Computed values

Crystal	Symmetry	System	Method	Remark	Result	experiment
InGa2As2Sb	P3m1, No. 156	neutral vacancy on the Sb sublattice (VSb), 24-atom cell, from the pure elements	DFT (PBE)	doubtful: it includes the strain energy of another functional's geometry	formation energy 1.7 eV	-
silver copper oxide (AgCuO2)	C2/m, No. 12	(0 1 0) surface plane, 7.1 Å film	DFT-LDA	-	vacuum work function 5.5 eV	-
ordered Hf0.5Zr0.5Ge0.5Si0.5O4	Pm, No. 6	-	SevenNet-l3i5+D3(BJ) (machine-learned potential)	doubtful: the cell and its end members may not have kept one structure	ΔH_mix relative to Hf2GeSiO8 (Pm) and Zr2GeSiO8 (Pm) 0.201 meV/atom	-
cobalt nickel platinum boride (Co2NiPtB2)	Fmm2, No. 42	-	DFT (PBE)	-	largest on-site spin moment 0.824 μ_B	-
ordered SnSe0.25S0.75	Pm, No. 6	nanosheet, 1 layer	rev-vdW-DF2	doubtful	E_vac − E_VBM 4.5 eV	-
indium gallium aluminum nitride (InGa2Al3N6)	P3m1, No. 156	Sn atom occupying a Ga lattice site (SnGa) (site 2 of 2), 1 in 6	DFT (PBE)	-	a-axis lattice constant 3.246 Å; length of lattice vector c 16.00 Å; average distance from the dopant site to its 4 nearest neighbors 2.110 Å; relative change in volume per atom 2.587 %	-
titanium silicide (TiSi)	Cmmm, No. 65	-	DFT (PBEsol)	-	a-axis lattice constant 3.612 Å; unit cell dimension b 4.141 Å; length of lattice vector c 3.791 Å; ρ_calc 4.449 g cm⁻³; average nearest-neighbor distance 2.618 Å; minimum nearest-neighbour distance 2.618 Å	TiSi (Pnma): density = 4.21 g/cm³ (X-ray)
titanium carbide (TiC)	P63/mmc, No. 194	(10-10) surface plane, 12.4 Å film	DFT (PBEsol)	-	vacuum work function 3.8 eV	TiC (Fm-3m): work function = 3.35 eV (apparent (Richardson) work function, thermionic emission)
RuCo3Si8	Cmmm	-	DFT (PBEsol)	-	N(E) within ~0.4 eV of E_F 0.397 states/eV per atom	-
rock salt TlBr	-	(0 0 1) surface plane, 6.8 Å film	r2SCAN+SOC	-	electron affinity χ 2.6 eV	-
niobium telluride (Nb3Te4)	P63/m, No. 176	(0001) surface plane, 5.5 Å film	DFT (PBE)	-	vacuum work function 4.5 eV	-
ZnSiN2	P3m1	-	DFT (PBEsol)	-	mean atomic volume 10 Å3/atom	-
monoclinic Nb6C5	C2/m, No. 12	B atom occupying a C lattice site (BC) (site 1 of 3), 20% B	DFT (PBE)	-	N(E) within ~0.4 eV of E_F 0.265 states/eV per atom	-
WSSe	R3m	sheet, 1 layer	DFT-LDA	doubtful	electron affinity χ 3.6 eV	-
Yb4S3O	Pm-3m, No. 221	-	revTPSS	-	mean atomic volume 20 Å3/atom	-
ZrGe2Si3O12	P1	-	rVV10	doubtful: it includes the strain energy of another functional's geometry	formation enthalpy -2.5 eV per atom	-
monoclinic GaAlO3	-	(1 1 0) surface plane, 11.6 Å film	DFT-LDA	doubtful: it includes the strain energy of another functional's geometry	surface energy per unit area 2.3 J/m²	-
ordered GaP0.2As0.8	I-4, No. 82	In atom occupying a Ga lattice site (InGa) (next to 4 As), 1 in 15	DFT-LDA	-	a-axis lattice constant 8.845 Å; length of lattice vector c 5.595 Å; average distance from the dopant site to its 4 nearest neighbors 2.570 Å; relative change in volume per atom 1.462 %	-
silver iodide (AgI)	I-4m2, No. 119	under +3% of biaxial strain in the (001) plane	r2SCAN+D3(BJ)	-	theoretical maximum gap around the Fermi energy 1.761 eV; theoretical energy gap between occupied and unoccupied states 1.761 eV	unstrained AgI (P63mc): band gap = 2.8 eV
beta-Sn3N4	P63/m	(0001) surface, 3.4 Å film	HSEsol	-	electron affinity χ 4.7 eV	-
reidite (ZrSiO4)	-	-	DFT-LDA	-	theoretical band gap 4.3 eV	ZrSiO4 (I41/amd): band gap = 7.1 eV (estimate from synchrotron-excited luminescence spectra)
tantalum niobium germanide (Ta2NbGe6)	C222, No. 21	(0 0 1) surface plane, 13.6 Å film	DFT (PBEsol)	-	vacuum work function 4.5 eV	-
Y-Mn-Al compound YMnAl	-	thin film exposing the (100) face, about 10 Å thick (on the ordered crystal's own axes), with Ga for the outermost Al	DFT (PBEsol)	-	magnetization M 0.8 μB per atom	-
ordered Ge1.5Si1.5N4	R3, No. 146	-	HSE03	-	theoretical maximum gap around the Fermi energy 4.127 eV; theoretical energy gap between occupied and unoccupied states 4.127 eV	-
ordered CdI1.5Cl0.5	R-3m, No. 166	neutral Cl-on-I antisite defect (ClI), 24-atom cell, from the pure elements	MACE-MPA-0+D3(BJ) (machine-learned potential)	-	formation energy -0.5 eV	-
Ti2HfCN2	I4/mmm, No. 139	Se atom occupying a C lattice site (SeC), 1 in 5	r2SCAN meta-GGA	-	a-axis lattice constant 3.202 Å; length of lattice vector c 13.11 Å; average distance from the dopant site to its 6 nearest neighbors 2.468 Å; relative change in volume per atom 5.929 %	-
strontium copper iron oxide (SrCuFeO3)	Amm2, No. 38	-	rigid-ion Morse (force field)	doubtful: it relaxed to a cell whose proportions differ from the given one's by over 8%; without LO-TO splitting	highest optical phonon frequency at Γ 686 cm-1	-
ordered Zr0.5Ti0.5Si2	P21/m, No. 11	Sc atom occupying a Zr lattice site (ScZr), 1 in 4	DFT (PBE)	-	a-axis lattice constant 7.258 Å; unit cell dimension b 3.618 Å; length of lattice vector c 7.351 Å; average distance from the dopant site to its 10 nearest neighbors 2.788 Å; relative change in volume per atom -0.114 %	-
BaCuZnAs2	I-4m2	Cs substituting for Ba, 1 in 5	PET-OMat-S (machine-learned potential)	-	substitution energy 1.9 eV	-
Y-Au compound Y3Au2	-	thin film exposing the (100) face, about 8 Å thick	r2SCAN meta-GGA	-	vacuum work function 3.5 eV	-
body-centered cubic K	-	-	PW91	-	theoretical band gap 0.0 eV	band gap = 0 eV (bcc, a metal, no gap)
Ca-Bi compound CaBi2	Cmcm, No. 63	(0 0 1) surface plane, 4.5 Å film	r2SCAN meta-GGA	doubtful	N(E) within ~0.2 eV of E_F 0.849 states/eV per atom	-